DFT results

r2SCAN run on Au2AgZn, (110)-cut slab, ~10 Å thick, outermost Ag replaced by In finished: theoretical E_gap = 0.0 eV
HSE06 run on YAsTe (#62) finished: theoretical E_gap = 0.0 eV
HISS run on Sc3Ta2NbC6, (010)-cut slab, ~14 Å slab cut parallel to {11-20} of the hexagonal parent structure, with Hf occupying the outermost Sc sites finished: theoretical E_gap = 0.0 eV
HSE06 run on BaCu2GaS4(1 0 0) slab (#121), 9.5 Å thick film finished: theoretical E_gap = 0.0 eV
HISS run on La2Ni3Ge (P-6m2) finished: theoretical E_gap = 0.0 eV
PBEsol run on NbMo4CuAl2 (Pm) finished: theoretical E_gap = 0.0 eV
HSE06 run on TiVO4, (010) film, about 8 Å thick ({100} on the underlying tetragonal axes) finished: theoretical E_gap = 1.4 eV
MS-B86bl run on Ba2Al(1 1 0) slab (#12), 8.8 Å thick film finished: theoretical E_gap = 0.0 eV
r2SCAN+SOC run on Pt2ZnGa2 (P4/mbm), (100) surface, 6.9 Å film finished: theoretical E_gap = 0.0 eV
vdW-DF3-opt1 run on Ba4SiGe(11-20) slab (#166), 13.9 Å thick film finished: theoretical E_gap = 0.0 eV
HSE12s run on CaLaCuGa(1 1 0) slab (#216), 7.7 Å thick film finished: theoretical E_gap = 0.0 eV
HSE06 run on Ti2Co2NiSi4 (P-3m1), (11-20) surface, 3.8 Å film finished: theoretical E_gap = 0.0 eV
HSE06 run on TaAlCo2Cu2 (#44) finished: theoretical E_gap = 0.0 eV
HSE06 run on Ag4Al3, (100) film, about 11 Å thick ({211} on the underlying cubic axes), with Cu for the outermost Ag finished: theoretical E_gap = 0.0 eV
LDA run on Na2MoCl4F2 (#12) finished: theoretical E_gap = 0.0 eV
HSEsol run on Mo3VSe7Te (#8), 2D sheet, 1-layer-thick film finished: theoretical E_gap = 0.0 eV
PBEsol+D3(BJ) run on diamond (carbon), (1 1 1)-oriented surface, 6.2 Å thick hydrogen-passivated film (remark: doubtful) finished: theoretical E_gap = 4.4 eV; vs expt.: C (diamond, Fd-3m): band gap = 5.45 eV (undoped)
DD-RSH-CAM run on Ga2SiS (#122) finished: theoretical E_gap = 2.0 eV
LDA run on SrAg3Ga4 (#123) finished: theoretical E_gap = 0.0 eV
HSE06 run on La4CoTe2(1 0 0) slab (#139), 7.3 Å thick film finished: theoretical E_gap = 0.0 eV
r2SCAN run on Sc3IrGa5(10-10) slab (#189), 11.4 Å thick film finished: theoretical E_gap = 0.0 eV
r2SCAN run on Ir3Rh (Pm-3m), (111) surface, 4.4 Å film finished: theoretical E_gap = 0.0 eV
HSE06 run on HfMoSi (#62) finished: theoretical E_gap = 0.0 eV
HSEsol run on MgZnO2 (I41/amd) finished: theoretical E_gap = 3.6 eV; vs expt.: MgZnO2 (alloy, P63mc): band gap = 4.5 eV (film)
r2SCAN run on V3WCr (#12) finished: theoretical E_gap = 0.0 eV
r2SCAN run on clinopyroxene CaFeGe2O6 (remark: doubtful: the gap is so narrow that the bands may be crossed or inverted) finished: theoretical E_gap = 0.1 eV
HSE06 run on Ru4PdSi5 (P4/mmm), (110) surface, 6.2 Å film finished: theoretical E_gap = 0.0 eV
r2SCAN run on TiNb7 (I4/mmm) finished: theoretical E_gap = 0.0 eV; vs expt.: Nb0.875Ti0.125 (alloy, Im-3m): band gap = 0 eV (a metal, no gap)
HSE06 run on WMo, (100) film, about 8 Å thick, with Ru for the outermost Mo finished: theoretical E_gap = 0.0 eV
optB86b-vdW run on RuIrO4(1 1 0) slab (#109), 6.7 Å thick film finished: theoretical E_gap = 0.0 eV
PBEsol run on Mn4CuO8(1 0 0) slab (#12), 11.3 Å thick film finished: theoretical E_gap = 0.0 eV
HSE06 run on Zr3SiN(1 0 0) slab (#63), 5.1 Å thick film finished: theoretical E_gap = 0.0 eV